Zr3BN [R-3] by SevenNet-l3i5 (machine-learned potential) (remark: without LO-TO splitting) => top zone-centre optical mode 523 cm^-1
AgIn2NiBiSb [C2], at 4 GPa by DFT-r2SCAN (remark: without LO-TO splitting) => top zone-centre optical mode 173 cm^-1
barium silicide [P4_332], -1% biaxial strain in the (111) plane by DFT-r2SCAN (remark: without LO-TO splitting) => top zone-centre optical mode 366 cm^-1; vs experiment: BaSi2 (orthorhombic, Pnma): highest zone-centre phonon = 486 cm⁻¹ (film, Raman microscopy)
Al2AsSb [I-42d], +2.4% biaxial strain in the (001) plane by DFT-r2SCAN (remark: without LO-TO splitting) => top zone-centre optical mode 353 cm^-1
NiAs-type ScTe [P63/mmc], +1.5% uniaxial strain along [11-20] by DFT-HSE06 (remark: without LO-TO splitting) => top zone-centre optical mode 212 cm^-1
monoclinic magnesium wolframate by DFT-r2SCAN (remark: without LO-TO splitting) => top zone-centre optical mode 921 cm^-1; vs experiment: highest zone-centre phonon = 917 cm⁻¹ (Raman spectroscopy)
Cu2ZnSiS4 [Pmn21] by DFT-r2SCAN (remark: without LO-TO splitting) => top zone-centre optical mode 516 cm^-1
GaAl6BN8 [P-4m2] by PET-OMat-S (machine-learned potential) (remark: without LO-TO splitting) => top zone-centre optical mode 807 cm^-1
La6LuScO2 [Fm-3m], -0.5% biaxial strain in the (001) plane by DFT-HSE06 (remark: without LO-TO splitting) => top zone-centre optical mode 301 cm^-1
CsSrScI6 [P312] by DFT-r2SCAN (remark: without LO-TO splitting) => top zone-centre optical mode 210 cm^-1
HfMoSi2C4 [P3m1] by SOGGA11 (remark: without LO-TO splitting) => top zone-centre optical mode 904 cm^-1
Ru2CoAl3 [P4/mmm] by PET-OMat-S (machine-learned potential) (remark: without LO-TO splitting) => top zone-centre optical mode 360 cm^-1
alpha-NbPd3, -1% biaxial strain in the (110) plane by DFT-r2SCAN (remark: without LO-TO splitting) => top zone-centre optical mode 221 cm^-1
TlGaSSe [C2/m], -3% uniaxial strain along [100] by rVV10 (remark: without LO-TO splitting) => top zone-centre optical mode 297 cm^-1
β-elemental tin, +1% uniaxial strain along [001], other dimensions held by LDA+SOC (remark: without LO-TO splitting) => top zone-centre optical mode 134 cm^-1; vs experiment: unstrained Sn (beta-Sn, body-centred tetragonal, I41/amd): highest zone-centre phonon = 125.1 cm⁻¹ (300 K, Raman scattering)
In2Ga2STe3 [P3m1] by r2SCAN+D3(BJ) (remark: without LO-TO splitting) => top zone-centre optical mode 287 cm^-1